Calculated properties

We ran LDA on AgSb2Se4 in R-3m (remark: doubtful) and found that its density of states within about 0.2 eV of the Fermi energy is 0.454 states/eV per atom.
When aluminum cobalt nickel carbide (AlCoNi₂C) in P4/mmm is calculated with GGA-PBEsol, the volume per atom is 10.3 Å³/atom.
In experiments on UHg2 (P6/mmm), the volume is 23.00 Å³/atom (diffraction). We ran HISS on intermetallic UHg₂ in P6/mmm and found that its volume per atom is 23.1 Å³/atom.
When Ba2CuO3 in Immm is calculated with r²SCAN, the volume per atom is 17.0 Å³/atom.
We ran HSE on calcium copper tungsten oxide (Ca₂CuWO₆) in C2/m and found that its calculated band-gap energy is 3.15 eV.
We ran r²SCAN on Ag₂HfSO₆ in Fm-3m and found that its effective mass of electrons is 0.33 mₑ.
We ran vdW-DF-C09 on lead selenide (Pb₂Se₃) in R-3c and found that its volume per atom is 31.2 Å³/atom.
Experiment gives BaO (rock salt, Fm-3m) a Poisson's ratio of 0.297 (298 K, adiabatic, Hill average of single-crystal constants, ultrasonic pulse), a longitudinal speed of sound of 4.523 km/s (298 K, adiabatic, Hill average of single-crystal constants, ultrasonic pulse), a transverse speed of sound of 2.436 km/s (single crystal, 298 K, Hill average from single-crystal constants, ultrasonic pulse) and a Debye temperature of 370 K (calorimetric, from very high temperature heat capacity). When NiAs-type BaO in P63/mmc is calculated with BEEF-vdW, the elastic stiffness coefficient c33 is 159.1 GPa, the elastic stiffness coefficient c44 is 20.12 GPa, the Hill-averaged Poisson ratio is 0.315, the polycrystalline longitudinal elastic wave velocity vl is 4.128 km/s, the transverse acoustic velocity vT in polycrystalline form is 2.143 km/s and the Debye characteristic temperature from elastic data is 257.8 K.
When beryllium manganese sulfide (BeMnS₂) in I-42d (pressurized to 4.5 GPa) is calculated with WC, the net magnetization is 0.00 μ_B/atom.
In the lab, Ar (Fm-3m) shows an electron mass of 0.5 m_e (solid, from Wannier series of Xe impurity, impurity exciton spectra). We ran sX-LDA on fcc Ar and found that its effective mass of electrons is 0.56 mₑ.
We ran r²SCAN on intermetallic IrCo₆Ni₅ in Cmmm (+4.5% strain along [001], no Poisson relaxation) and found that its average nearest-neighbor distance ⟨dNN⟩ is 2.457 Å, its d_min(Ir–first shell) is 2.509 Å and its distance from Ir to its farthest first-shell neighbor is 2.624 Å.
We ran r²SCAN on ordered Ga₀.₅Al₀.₅Ni in Fm-3m and found that its elastic stiffness coefficient c44 is 119.8 GPa and its Hill-averaged Poisson ratio is 0.337.
We ran HSE on Ga₂AsBi in I-42d and found that its E_f is -0.22 eV/atom.
We ran PET-MAD-S 1.6 (machine-learned potential) on CdTiSO₆ in P-31c and found that its bulk elastic modulus is 152 GPa.
We ran GGA-PBEsol on intermetallic Ir₅Co in C2/m (magnetic configuration: parallel) and found that its net magnetization is 0.14 μ_B/atom.
We ran CHGNet 0.3.0 (machine-learned potential) on manganese zirconium fluoride (MnZrF₆) in R-3 and found that its elastic stiffness coefficient c44 is 12.88 GPa, its Hill-averaged Poisson ratio is -0.030, its polycrystalline longitudinal elastic wave velocity vl is 2.692 km/s, its transverse acoustic velocity vT in polycrystalline form is 1.931 km/s and its Debye characteristic temperature from elastic data is 237.0 K.
We ran GGA-PBEsol on InAl5P2As4 in P3m1 (at 0.5 GPa) and found that its volume per atom is 22.7 Å³/atom.
When Y3Co2Sn3 in C2/m is calculated with MACE-MPA-0 (machine-learned potential), the bulk elastic modulus is 73 GPa.
When C₁₀H₁₀Ru in Pnma (+4.5% [100]/[001] shear strain) is calculated with rVV10 (remark: doubtful: the cell isn't fully relaxed), the effective mass of electrons is 1.32 mₑ.
When InAl₅PAs₅ in Pmm2 is calculated with SevenNet-l3i5+D3(BJ) (machine-learned potential), the volume per atom is 23.3 Å³/atom.
We ran GGA-PBEsol on titanium platinum silicide (TiPtSi₂) in Pmmm (remark: without LO-TO splitting) and found that its highest-frequency Γ mode without LO–TO splitting is 367 cm^-1.
We ran rev-vdW-DF2 on NbMo₂Se₄Te₂ in P3m1 and found that its volume per atom is 23.1 Å³/atom.
When intermetallic Rh₇Au₂ in P-31m is calculated with rMS-RPBEl, the calculated band-gap energy is 0.00 eV.
When intermetallic W₄Mo₃ in R-3m ((0001) biaxial strain, ε = +2.4%) is calculated with r2SCAN+SOC, the density of states within about 0.2 eV of the Fermi energy is 0.438 states/eV per atom, the elastic strain energy is 27.38 meV per atom and the mean in-plane normal stress in the tension-positive convention is 11.40 GPa.